Computed values

In experiments on unstrained BN (P63/mmc), the volume is 9.04 Å³/atom (diffraction). At the LDA level, h-boron nitride in #194 (biaxially strained by +3% in the (0001) plane) shows a cell volume per atom of 9.4 Å^3/atom.
At the RPBE level, μ-Nb7Co6 shows a density of states within about 0.4 eV of the Fermi energy of 1.177 states/eV per atom.
According to PBEsol+U, Cu3In2GaO6 in #164 has a bulk elastic modulus of 134 GPa.
According to WC, YZn5 in P6/mmm has a density of states within about 0.2 eV of the Fermi energy of 0.315 states/eV per atom.
At the GFN1-xTB (tight binding) level, In3P2As in #44 (remark: without LO-TO splitting) shows a top zone-centre optical mode of 340 cm^-1.
At the MACE-MPA-0 (machine-learned potential) level, ordered Hf0.5Ti0.5O2 in #7 (+3.6% uniaxial deformation along [010]) shows a cell volume per atom of 11.2 Å^3/atom.
According to rSCAN, β-SrSi2 in I41/amd has a density of states within about 0.2 eV of the Fermi energy of 0.269 states/eV per atom.
According to PBEsol+D3, ordered AlSe0.625S0.375 in #156 (remark: doubtful: it includes the strain energy of another functional's geometry) has a formation energy from the elements of -0.75 eV/atom.
As measured, Pt (Fm-3m) has a volume of 15.09 Å³/atom (diffraction). At the r²SCAN level, hexagonal close-packed platinum shows a cell volume per atom of 15.5 Å^3/atom.
At the MACE-MPA-0+D3(BJ) (machine-learned potential) level, 1T-HfSe2 in P-3m1 (-4.5% biaxial strain in the (0001) plane) shows a frequency of the lowest Γ-point optical mode (negative values denote imaginary frequencies) of 138.3 cm^-1.
According to PET-OMAD-S (machine-learned potential), HfZr5Ti4Si6 in #38 (biaxially strained by +3% in the (001) plane) has a total energy per atom referenced to zero strain of 21.45 meV atom⁻¹ and an average in-plane stress (tensile positive) of 6.469 GPa.
At the GGA-PBE level, Pt3NiSi4 in #6 (biaxially strained by +2% in the (001) plane) shows a density of states within about 0.2 eV of the Fermi energy of 0.243 states/eV per atom.
At the GGA-PBEsol level, a 2D form of AlBAs2 shows a calculated band gap E_g of 1.44 eV.
At the BLYP level, RuCoSi2 in P4/mmm (remark: doubtful: it includes the strain energy of another functional's geometry) shows a formation energy from the elements of -0.10 eV/atom.
According to revPBE, alpha-aluminum has a density of states within about 0.2 eV of the Fermi energy of 0.410 states/eV per atom and an average electron speed at the Fermi level of 14.27 10⁵ m/s.
According to GGA-PBE, TiWMoAl in F-43m has an elastic tensor component C44 of 95.66 GPa, a direction-averaged ω_p of 3.543 eV, a ⟨ρλ⟩ (orientational average) of 12.08 10⁻¹⁶ Ω m² and a Poisson's ratio ν_H in the Hill approximation of 0.401.